Relaxed structures from a DFT study of interstitial Co in Ge (Fd-3m)

They can include metastable forms, forms that only their symmetry keeps from distorting, and reference structures, such as a clean host or a free molecule. Many lattices were held, and may come from another functional.

A supercell with the defect (1 Co and 64 Ge atoms, charge +1, net moment 2 μB), relaxed in r2SCAN:
65
Lattice="0 0 11.3609 0 -11.3609 0 11.3609 0 0" pbc="T T T"
Ge 0.744 -10.683 0.747
Ge 6.389 -10.66 0.721
Ge 3.55 -7.799 0.721
Ge 9.194 -7.773 0.746
Ge 0.72 -4.969 0.721
Ge 6.381 -4.961 0.703
Ge 3.557 -2.137 0.703
Ge 9.219 -2.13 0.72
Ge 4.969 -9.23 2.128
Ge 2.136 -6.383 2.138
Ge 4.969 -3.549 2.133
Ge 10.65 -3.549 2.127
Ge 7.802 -0.716 2.137
Ge 10.649 -9.228 2.152
Ge 7.776 -6.355 2.163
Ge 2.162 -0.742 2.163
Ge 9.218 -10.66 3.551
Ge 3.557 -10.643 3.558
Ge 0.719 -7.799 3.551
Ge 6.381 -7.816 3.558
Ge 3.552 -4.965 3.554
Ge 9.236 -4.961 3.558
Ge 0.701 -2.136 3.558
Ge 6.385 -2.133 3.555
Ge 2.127 -9.229 4.971
Ge 7.811 -9.229 4.97
Ge 4.969 -6.386 4.971
Ge 10.65 -6.392 4.971
Ge 2.131 -3.549 4.97
Ge 7.807 -3.549 4.971
Ge 4.969 -0.711 4.971
Ge 10.65 -0.705 4.97
Ge 0.72 -10.66 6.391
Ge 6.381 -10.642 6.383
Ge 3.557 -7.816 6.383
Ge 9.219 -7.8 6.39
Ge 0.701 -4.961 6.383
Ge 6.386 -4.965 6.387
Ge 3.552 -2.132 6.387
Ge 9.237 -2.136 6.383
Ge 4.969 -9.229 7.814
Ge 10.651 -9.228 7.791
Ge 2.162 -6.356 7.777
Ge 7.803 -6.383 7.804
Ge 4.969 -3.549 7.808
Ge 10.649 -3.549 7.814
Ge 2.136 -0.716 7.804
Ge 7.777 -0.741 7.778
Ge 3.549 -10.66 9.221
Ge 9.195 -10.683 9.197
Ge 0.744 -7.773 9.197
Ge 6.389 -7.799 9.221
Ge 3.557 -4.961 9.237
Ge 9.219 -4.969 9.22
Ge 0.719 -2.129 9.221
Ge 6.381 -2.136 9.237
Ge 2.15 -9.229 10.652
Ge 7.789 -9.229 10.652
Co 10.65 -9.228 10.654
Ge 4.969 -6.392 10.651
Ge 10.649 -6.368 10.652
Ge 2.126 -3.549 10.651
Ge 7.812 -3.549 10.65
Ge 4.969 -0.706 10.651
Ge 10.65 -0.729 10.652

A supercell with the defect (1 Co and 216 Ge atoms, charge +1, net moment 2 μB), relaxed in r2SCAN:
217
Lattice="0 0 17.0413 0 -17.0413 0 17.0413 0 0" pbc="T T T"
Ge 0.747 -16.368 0.746
Ge 6.394 -16.332 0.71
Ge 12.068 -16.344 0.721
Ge 3.555 -13.48 0.721
Ge 9.229 -13.492 0.71
Ge 14.876 -13.455 0.746
Ge 6.393 -10.65 0.712
Ge 0.723 -10.648 0.721
Ge 12.06 -10.64 0.701
Ge 3.552 -7.809 0.712
Ge 9.229 -7.809 0.709
Ge 14.912 -7.809 0.71
Ge 0.711 -4.973 0.71
Ge 6.393 -4.973 0.709
Ge 12.07 -4.973 0.712
Ge 3.563 -2.143 0.701
Ge 9.23 -2.132 0.712
Ge 14.9 -2.135 0.721
Ge 4.975 -14.91 2.131
Ge 10.645 -14.911 2.131
Ge 2.139 -12.061 2.14
Ge 7.811 -12.069 2.132
Ge 4.973 -9.227 2.131
Ge 10.645 -9.225 2.134
Ge 16.331 -9.225 2.131
Ge 2.131 -6.389 2.132
Ge 7.81 -6.39 2.132
Ge 13.489 -6.391 2.132
Ge 4.975 -3.555 2.134
Ge 10.647 -3.552 2.131
Ge 16.33 -3.554 2.131
Ge 7.809 -0.711 2.132
Ge 13.481 -0.719 2.14
Ge 16.331 -14.91 2.154
Ge 13.454 -12.034 2.167
Ge 2.166 -0.746 2.167
Ge 3.563 -16.324 3.561
Ge 9.23 -16.334 3.551
Ge 14.9 -16.344 3.553
Ge 0.723 -13.48 3.553
Ge 6.393 -13.49 3.551
Ge 12.06 -13.5 3.561
Ge 9.23 -10.65 3.551
Ge 3.559 -10.644 3.557
Ge 14.92 -10.64 3.561
Ge 0.713 -7.809 3.551
Ge 6.393 -7.81 3.551
Ge 12.07 -7.81 3.551
Ge 3.552 -4.973 3.551
Ge 9.23 -4.972 3.551
Ge 14.91 -4.973 3.551
Ge 0.703 -2.143 3.561
Ge 6.393 -2.132 3.551
Ge 12.064 -2.139 3.557
Ge 2.129 -14.91 4.976
Ge 7.81 -14.91 4.972
Ge 13.49 -14.911 4.976
Ge 4.973 -12.07 4.974
Ge 10.645 -12.067 4.976
Ge 16.331 -12.07 4.976
Ge 2.13 -9.227 4.974
Ge 7.81 -9.229 4.972
Ge 13.487 -9.225 4.976
Ge 4.971 -6.39 4.972
Ge 10.649 -6.389 4.972
Ge 16.331 -6.39 4.972
Ge 2.133 -3.555 4.976
Ge 7.81 -3.551 4.972
Ge 13.49 -3.552 4.974
Ge 4.975 -0.713 4.976
Ge 10.647 -0.71 4.974
Ge 16.33 -0.709 4.976
Ge 0.711 -16.332 6.392
Ge 6.393 -16.332 6.392
Ge 12.07 -16.334 6.392
Ge 3.552 -13.49 6.392
Ge 9.229 -13.492 6.392
Ge 14.912 -13.492 6.392
Ge 0.713 -10.65 6.392
Ge 6.393 -10.65 6.391
Ge 12.07 -10.65 6.391
Ge 3.552 -7.81 6.391
Ge 9.231 -7.811 6.39
Ge 14.912 -7.809 6.392
Ge 0.711 -4.973 6.392
Ge 6.392 -4.972 6.39
Ge 12.07 -4.972 6.391
Ge 3.552 -2.132 6.391
Ge 9.23 -2.132 6.391
Ge 14.91 -2.132 6.392
Ge 4.97 -14.91 7.811
Ge 10.65 -14.91 7.811
Ge 16.331 -14.91 7.811
Ge 2.131 -12.069 7.812
Ge 7.81 -12.069 7.811
Ge 13.489 -12.069 7.81
Ge 4.971 -9.229 7.811
Ge 10.649 -9.229 7.812
Ge 16.331 -9.229 7.811
Ge 2.131 -6.39 7.811
Ge 7.81 -6.39 7.811
Ge 13.489 -6.39 7.811
Ge 4.971 -3.551 7.812
Ge 10.649 -3.551 7.811
Ge 16.331 -3.55 7.811
Ge 2.131 -0.711 7.81
Ge 7.81 -0.71 7.811
Ge 13.489 -0.711 7.812
Ge 3.552 -16.334 9.228
Ge 9.229 -16.332 9.228
Ge 14.912 -16.332 9.228
Ge 0.711 -13.492 9.228
Ge 6.393 -13.492 9.228
Ge 12.07 -13.49 9.228
Ge 3.552 -10.65 9.228
Ge 9.23 -10.65 9.229
Ge 14.91 -10.65 9.228
Ge 0.711 -7.809 9.228
Ge 6.392 -7.811 9.23
Ge 12.07 -7.81 9.229
Ge 3.552 -4.972 9.229
Ge 9.231 -4.972 9.23
Ge 14.912 -4.973 9.228
Ge 0.713 -2.132 9.228
Ge 6.393 -2.132 9.229
Ge 12.07 -2.132 9.228
Ge 2.129 -14.911 10.647
Ge 13.49 -14.91 10.647
Ge 4.975 -12.067 10.646
Ge 10.647 -12.07 10.649
Ge 16.33 -12.07 10.647
Ge 2.133 -9.225 10.646
Ge 13.49 -9.227 10.649
Ge 2.13 -3.552 10.649
Ge 13.487 -3.555 10.646
Ge 4.973 -0.71 10.649
Ge 10.645 -0.713 10.646
Ge 16.331 -0.709 10.647
Ge 7.81 -14.91 10.651
Ge 7.81 -9.229 10.65
Ge 4.971 -6.389 10.65
Ge 10.649 -6.39 10.65
Ge 16.331 -6.39 10.651
Ge 7.81 -3.551 10.65
Ge 0.723 -16.344 12.067
Ge 6.393 -16.334 12.069
Ge 12.06 -16.324 12.058
Ge 3.563 -13.5 12.058
Ge 9.23 -13.49 12.069
Ge 14.9 -13.48 12.067
Ge 6.393 -10.65 12.069
Ge 0.703 -10.64 12.058
Ge 12.064 -10.644 12.062
Ge 3.552 -7.81 12.069
Ge 9.23 -7.81 12.069
Ge 14.91 -7.809 12.069
Ge 0.713 -4.973 12.069
Ge 6.393 -4.972 12.069
Ge 12.07 -4.973 12.069
Ge 3.559 -2.139 12.062
Ge 9.23 -2.132 12.069
Ge 14.92 -2.143 12.058
Ge 4.975 -14.911 13.492
Ge 10.645 -14.91 13.492
Ge 16.331 -14.91 13.469
Ge 7.809 -12.069 13.49
Ge 13.481 -12.061 13.482
Ge 2.166 -12.034 13.455
Ge 4.975 -9.225 13.488
Ge 10.647 -9.227 13.491
Ge 16.33 -9.225 13.492
Ge 2.131 -6.391 13.49
Ge 7.81 -6.39 13.491
Ge 13.489 -6.389 13.49
Ge 4.973 -3.552 13.491
Ge 10.645 -3.555 13.488
Ge 16.331 -3.554 13.492
Ge 2.139 -0.719 13.482
Ge 7.811 -0.711 13.49
Ge 13.454 -0.746 13.455
Ge 14.876 -16.368 14.874
Ge 3.555 -16.344 14.898
Ge 9.229 -16.332 14.91
Ge 0.747 -13.455 14.874
Ge 6.394 -13.492 14.91
Ge 12.068 -13.48 14.898
Ge 9.23 -10.65 14.908
Ge 3.563 -10.64 14.919
Ge 14.9 -10.648 14.898
Ge 0.711 -7.809 14.91
Ge 6.393 -7.809 14.911
Ge 12.07 -7.809 14.908
Ge 3.552 -4.973 14.908
Ge 9.229 -4.973 14.911
Ge 14.912 -4.973 14.91
Ge 0.723 -2.135 14.898
Ge 6.393 -2.132 14.908
Ge 12.06 -2.143 14.919
Ge 2.153 -14.91 16.332
Ge 7.81 -14.91 16.332
Ge 13.467 -14.91 16.332
Co 16.331 -14.911 16.331
Ge 4.975 -12.07 16.332
Ge 10.645 -12.07 16.332
Ge 16.331 -12.047 16.332
Ge 2.129 -9.225 16.332
Ge 7.81 -9.229 16.332
Ge 13.49 -9.225 16.332
Ge 4.97 -6.39 16.332
Ge 10.65 -6.39 16.332
Ge 16.331 -6.39 16.332
Ge 2.129 -3.554 16.332
Ge 7.81 -3.55 16.332
Ge 13.49 -3.554 16.332
Ge 4.975 -0.709 16.332
Ge 10.645 -0.709 16.332
Ge 16.331 -0.733 16.332

A supercell with the defect (1 Co and 64 Ge atoms, charge +1, net moment 2 μB), relaxed in HSE06 with r2SCAN's correction to the forces for the k-mesh:
65
Lattice="0 0 11.3504 0 -11.3504 0 11.3504 0 0" pbc="T T T"
Ge 0.753 -10.684 0.75
Ge 6.386 -10.651 0.718
Ge 3.549 -7.795 0.718
Ge 0.72 -4.966 0.718
Ge 6.375 -4.957 0.701
Ge 3.556 -2.137 0.7
Ge 9.214 -2.13 0.718
Ge 9.177 -7.757 0.755
Ge 4.965 -9.221 2.125
Ge 10.639 -9.219 2.149
Ge 2.134 -6.377 2.135
Ge 4.964 -3.545 2.132
Ge 10.64 -3.547 2.126
Ge 7.797 -0.715 2.134
Ge 7.76 -6.342 2.171
Ge 2.165 -0.746 2.168
Ge 9.214 -10.651 3.545
Ge 0.72 -7.794 3.546
Ge 3.551 -4.963 3.549
Ge 6.383 -2.131 3.549
Ge 3.556 -10.633 3.555
Ge 6.375 -7.812 3.556
Ge 9.231 -4.957 3.556
Ge 0.701 -2.138 3.556
Ge 2.124 -9.22 4.966
Ge 7.805 -9.221 4.966
Ge 4.964 -6.38 4.968
Ge 10.64 -6.387 4.966
Ge 2.13 -3.546 4.967
Ge 7.8 -3.545 4.967
Ge 4.965 -0.711 4.966
Ge 10.64 -0.704 4.966
Ge 0.721 -10.652 6.383
Ge 6.376 -10.633 6.375
Ge 3.556 -7.812 6.376
Ge 9.214 -7.795 6.382
Ge 0.701 -4.957 6.375
Ge 6.383 -4.963 6.381
Ge 3.551 -2.132 6.38
Ge 9.231 -2.137 6.375
Ge 4.965 -9.221 7.808
Ge 10.641 -9.222 7.781
Ge 7.797 -6.378 7.798
Ge 2.164 -6.345 7.767
Ge 4.965 -3.546 7.801
Ge 10.64 -3.546 7.808
Ge 2.134 -0.715 7.798
Ge 7.763 -0.746 7.767
Ge 3.548 -10.652 9.211
Ge 9.182 -10.685 9.178
Ge 0.752 -7.764 9.179
Ge 6.386 -7.795 9.212
Ge 3.557 -4.958 9.23
Ge 9.214 -4.967 9.212
Ge 0.721 -2.129 9.211
Ge 6.375 -2.138 9.23
Ge 2.15 -9.222 10.641
Ge 7.783 -9.22 10.643
Co 10.643 -9.226 10.638
Ge 4.965 -6.387 10.642
Ge 10.639 -6.363 10.644
Ge 2.124 -3.546 10.642
Ge 7.806 -3.547 10.642
Ge 4.965 -0.704 10.642
Ge 10.641 -0.731 10.641

A supercell with the defect (1 Co and 64 Ge atoms, charge +1, net moment 2 μB), relaxed in PBEsol with r2SCAN's correction to the forces for the k-mesh:
65
Lattice="0 0 11.4023 0 -11.4023 0 11.4023 0 0" pbc="T T T"
Ge 0.741 -10.718 0.739
Ge 6.42 -10.699 0.721
Ge 3.558 -7.831 0.721
Ge 9.238 -7.812 0.739
Ge 0.722 -4.995 0.721
Ge 6.408 -4.983 0.705
Ge 3.571 -2.146 0.705
Ge 9.256 -2.133 0.721
Ge 4.988 -9.263 2.133
Ge 10.689 -9.263 2.142
Ge 2.147 -6.403 2.148
Ge 4.988 -3.562 2.142
Ge 10.689 -3.562 2.133
Ge 7.829 -0.721 2.148
Ge 7.811 -6.385 2.166
Ge 2.164 -0.739 2.166
Ge 3.571 -10.684 3.569
Ge 9.256 -10.699 3.557
Ge 0.722 -7.831 3.557
Ge 6.408 -7.847 3.569
Ge 3.569 -4.984 3.567
Ge 9.272 -4.983 3.569
Ge 0.707 -2.146 3.569
Ge 6.41 -2.144 3.567
Ge 2.131 -9.263 4.989
Ge 7.844 -9.263 4.989
Ge 4.988 -6.41 4.989
Ge 10.689 -6.419 4.989
Ge 2.14 -3.562 4.989
Ge 7.835 -3.562 4.989
Ge 4.988 -0.715 4.989
Ge 10.689 -0.706 4.989
Ge 0.722 -10.699 6.419
Ge 6.408 -10.684 6.406
Ge 3.571 -7.847 6.406
Ge 9.256 -7.831 6.419
Ge 0.707 -4.983 6.406
Ge 6.41 -4.984 6.408
Ge 3.569 -2.144 6.408
Ge 9.272 -2.146 6.406
Ge 4.988 -9.263 7.846
Ge 10.689 -9.263 7.837
Ge 2.164 -6.385 7.813
Ge 7.829 -6.403 7.83
Ge 4.988 -3.562 7.837
Ge 10.689 -3.562 7.846
Ge 2.147 -0.721 7.83
Ge 7.811 -0.739 7.813
Ge 9.238 -10.718 9.236
Ge 0.741 -7.812 9.236
Ge 3.558 -10.699 9.255
Ge 6.42 -7.831 9.255
Ge 3.571 -4.983 9.27
Ge 9.256 -4.995 9.255
Ge 0.722 -2.133 9.255
Ge 6.408 -2.146 9.27
Ge 2.14 -9.263 10.691
Ge 7.835 -9.263 10.691
Co 10.69 -9.264 10.69
Ge 4.988 -6.419 10.691
Ge 10.689 -6.41 10.691
Ge 2.131 -3.562 10.691
Ge 7.844 -3.562 10.691
Ge 4.988 -0.706 10.691
Ge 10.689 -0.715 10.691
